Within PBEsol, cubic Ru4HfSi3 [Im-3m, #229] is found to have an average volume per atom of 13.3 Å³/atom. Within HISS+SOC, tetragonal TaPd2Al [P4/mmm, #123] (+2% biaxial strain in the (001) plane) is found to have an average volume per atom of 15.2 Å³/atom. In experiments on NbB (Cmcm), the volume is 11.39 Å³/atom (diffraction). Within PBEsol, CrB-type NbB is found to have an average volume per atom of 11.2 Å³/atom. Within r2SCAN, hexagonal AgF2H [P6_3/mmc, #194] is found to have an average volume per atom of 14.0 Å³/atom. orthorhombic Hg3ZnS2Te2 [Pmm2, #25] (+1.2% biaxial strain in the (001) plane) was studied in Stillinger-Weber (force field), where its average volume per atom equals 27.9 Å³/atom. trigonal ordered Sn0.5Ge0.5 [P3m1, #156] (at 1.5 GPa) was studied in PBEsol, where its average volume per atom equals 28.0 Å³/atom. In the lab, LuPt2Si2 (I4/mmm) shows a volume of 16.67 Å³/atom (diffraction). Within HSEsol, tetragonal LuPt2Si2 [I4/mmm, #139] is found to have an average volume per atom of 16.4 Å³/atom. Experimentally, Al (Fm-3m) has a volume of 16.41 Å³/atom (diffraction). orthorhombic Al [Cmcm, #63] was studied in r2SCAN, where its average volume per atom equals 17.2 Å³/atom. cubic RuIr7 [Fm-3m, #225] was studied in mBEEF, where its average volume per atom equals 13.5 Å³/atom. orthorhombic SrMg2Ti2O7 [Imm2, #44] (-2% uniaxial strain along [100]) was studied in MACE-MPA-0 (machine-learned potential), where its average volume per atom equals 11.6 Å³/atom. Within r2SCAN+SOC, Cu2Ga2SeTe3 [C2] (-2.4% biaxial strain in the (001) plane) is found to have an average volume per atom of 25.2 Å³/atom. In the lab, SiP (Cmc21) at ambient pressure shows a volume of 20.64 Å³/atom (293 K, diffraction). Within PBEsol+D3(BJ), SiP [R-3m] (at 3 GPa) is found to have an average volume per atom of 17.8 Å³/atom. Within SCAN+rVV10, Cd2ZnTe3 [Imm2] is found to have an average volume per atom of 32.1 Å³/atom. Within HSE06, Sr2PdH4 [I4/mmm] is found to have an average volume per atom of 15.1 Å³/atom. trigonal Hf2ZrS4Te2 [P3m1, #156] (at 4 GPa) was studied in rVV10, where its average volume per atom equals 23.3 Å³/atom. In experiments on Pt3Sn (Pm-3m), the volume is 16.00 Å³/atom (diffraction). L12 Pt3Sn was studied in PET-OMat-S (machine-learned potential), where its average volume per atom equals 16.7 Å³/atom. orthorhombic MnCoNi4 [Pmmm, #47] was studied in PBEsol, where its average volume per atom equals 10.5 Å³/atom. In the lab, Cs2AgNbSe4 (Fddd) shows a volume of 34.89 Å³/atom (diffraction). Within N12, orthorhombic Cs2AgNbSe4 [Fddd, #70] is found to have an average volume per atom of 35.9 Å³/atom. cubic Sc2IrCo [Fm-3m, #225] was studied in LAK, where its average volume per atom equals 17.0 Å³/atom. rhombohedral Y2SeH4 [R-3m, #166] was studied in MACE-MPA-0 (machine-learned potential), where its average volume per atom equals 12.7 Å³/atom. Within SCAN+rVV10, monoclinic CdInGaSe2Te2 [C2, #5] is found to have an average volume per atom of 30.6 Å³/atom. Within HISS+SOC, monoclinic LaGaSe2 [P2_1, #4] (at 2 GPa) is found to have an average volume per atom of 24.2 Å³/atom. Within r2SCAN, ZrVGa [P4/nmm] is found to have an average volume per atom of 17.2 Å³/atom. Within PET-OMAD-S (machine-learned potential), cubic Mo3Pb [Pm-3n, #223] is found to have an average volume per atom of 16.8 Å³/atom.